{"formula": "CuZn", "sg": "R-3m", "xc": "DFT-PBEsol", "volume per atom [Å³/atom]": 12, "measured": "CuZn (Pm-3m): volume = 12.77 Å³/atom (diffraction)"}
{"formula": "HfS3", "sg": "P21/m", "case": "ultrathin sheet, 2L", "xc": "PBE+D3(BJ)", "valence band maximum below the vacuum level [eV]": 5.9}
{"formula": "Si2CSn", "sg": "R3m", "xc": "MACE-MPA-0 (machine-learned potential)", "volume per atom [Å³/atom]": 18}
{"formula": "Pt", "xc": "r²SCAN+SOC", "remark": "doubtful", "density of electronic states g(E) within roughly 0.4 eV on either side of the Fermi level [states/eV per atom]": 1.324}